Calculated properties

SevenNet-0 (machine-learned potential) predicts that Ag2CaSiS4 in Pmn21 (+3% (001) biaxial strain, out-of-plane dimension fixed) has a strain energy Es of 13.62 meV atom⁻¹ and an average in-plane stress (tensile positive) of 2.872 GPa.
In the lab, unstrained Cr0.25Pt0.75 (Pm-3m) shows a saturation moment per atom of 0.63 μB (spontaneous magnetization). r2SCAN predicts that L12-ordered CrPt3 (under biaxial strain of +3% in the (110) plane) has a net spin moment of 0.74 μB/atom.